Simulation summary

Hf₄CoAl (space group No. 97) was studied in rVV10, where its volume equals 19.2 Å³/atom.
In₂GaAlAs₃P (space group No. 8) ((001) in-plane biaxial strain of -1%) was studied in MN15-L, where its calculated band gap equals 1.32 eV.
Rb₂PtSe₂ (space group No. 71) was studied in r²SCAN, where its lattice constant a equals 3.796 Å, its lattice constant b equals 7.641 Å, its lattice constant c equals 10.17 Å, its density equals 5.897 g/cm³, its mean distance to the nearest neighbour equals 2.892 Å and its mean distance from Pt to its 4 nearest neighbours equals 2.498 Å.
Within MACE-MPA-0 (machine-learned potential), Co3IrPt8 (space group C2/m) is found to have a volume of 14.6 Å³/atom.
Within DD-RSH-CAM, Mg₃ZrTi₂N₆ (space group No. 12) is found to have a calculated band gap of 1.77 eV.
Within PBEsol, Li₂SrSiS₄ (space group No. 121) is found to have a bulk modulus of 46 GPa.
Within PBEsol+SOC, SbRuO₃ (space group No. 161) (with the lattice vectors of SbCrO₃) is found to have a density of states within about 0.4 eV of the Fermi level of 0.550 states/eV per atom.
ZrRhNiCu (space group Pmmm) (+3% uniaxial strain along [001]) was studied in PBEsol, where its density of states within about 0.2 eV of the Fermi level equals 0.221 states/eV per atom, its mean Fermi velocity equals 3.650 10⁵ m/s, its energy relative to the unstrained cell equals 6.696 meV/atom and its uniaxial stress, positive in tension equals 5.457 GPa.
Within PBEsol, Na4ZnAs2 (space group R-3m) is found to have a bulk modulus of 23 GPa.
Within PET-OMat-S (machine-learned potential), CaLaAgCu (space group No. 216) is found to have a bulk modulus of 47 GPa.
CaPt4Ag (space group F-43m) was studied in PBEsol, where its lowest optical phonon at the zone centre (negative if imaginary) equals 56.47 cm⁻¹, its electron-phonon coupling constant λ equals 0.420 and its electrons' mean free path at 300 K equals 5.460 nm.
Within rVV10, SnBr₂ (space group No. 12) is found to have a calculated smallest direct gap of 1.908 eV. As measured, SnBr2 (Pnma) has a band gap of 3.5 eV (single crystal, 300 K, optical absorption).
AlB₂PAs₂ (space group No. 44) was studied in PBEsol (remark: doubtful), where its mean electronic relative permittivity equals 10.65 and its long-wavelength refractive index (mean over directions) equals 3.264.
Within SevenNet-l3i5 (machine-learned potential), EuCuSF (space group No. 129) is found to have a volume of 16.6 Å³/atom. Experimentally, EuCuSF (P4/nmm) has a volume of 16.85 Å³/atom (diffraction).
Ga₄AsPSb₂ (space group No. 82) (+1.5% uniaxial strain parallel to [100]) was studied in B3LYP, where its lowest optical phonon at the zone centre (negative if imaginary) equals 75.11 cm⁻¹.
FeIr₂Rh (space group No. 119) (under an applied pressure of 2 GPa) was studied in PBEsol+DMFT, where its calculated band gap equals 0.00 eV.
Within LDA, Al₂AsSb (space group No. 156) is found to have a mean electron effective mass of 0.11 m_e.
WMo2Se2Te4 (space group P-6m2) (-3% biaxial strain in the (0001) plane) was studied in r²SCAN+rVV10, where its strain normal to the (0001) plane equals 1.274 %.
Within GFN1-xTB (tight binding), InAl₃BAs₅ (space group No. 160) (remark: without LO-TO splitting) is found to have a highest zone-center phonon frequency of 606 cm-1.
Within HISS, Mo₂N (space group No. 166) (under an applied pressure of 4 GPa) (remark: without LO-TO splitting) is found to have a highest zone-center phonon frequency of 699 cm-1.
Within HSE06+D3(BJ), InAlTe3 (space group Cmc21) is found to have a lowest optical phonon at the zone centre (negative if imaginary) of 29.31 cm⁻¹.
Within r²SCAN, GeTiO₄ (space group No. 14) (remark: without LO-TO splitting) is found to have a highest zone-center phonon frequency of 822 cm-1.
Ba4P2IBr (space group P2/m) was studied in r²SCAN, where its volume equals 39.3 Å³/atom.
Within HSE06, CaGe (space group Cmcm) is found to have a lowest optical phonon at the zone centre (negative if imaginary) of 85.28 cm⁻¹.